DFT results

1. CsAg$_2$I$_2$Br in Cmcm: PBEsol volume 37.3 Å³ per atom
2. ZrCuGa in P6$_3$/mmc: r²SCAN volume 16.5 Å³ per atom
3. PdPtIn3Ga in Cmme, 1 + 1 superlattice: PET-MAD-S 1.6 (machine-learned potential) volume 20.9 Å³ per atom
4. WPt$_2$Co in Ama2: PBEsol volume 13.9 Å³ per atom
5. K₆OSeS in P3m1, 1/1 SL: r²SCAN volume 27.6 Å³ per atom
6. VMoNi$_4$ in Pmmn, (2+2) SL: r²SCAN volume 11.6 Å³ per atom
7. PtNi$_3$ in P6$_3$/mmc: r²SCAN volume 12.0 Å³ per atom
8. TaPt$_3$ in P$\bar{6}$m2: r²SCAN volume 15.9 Å³ per atom [expt.: TaPt3 (Pmmn): volume 15.39 Å³/atom (diffraction)]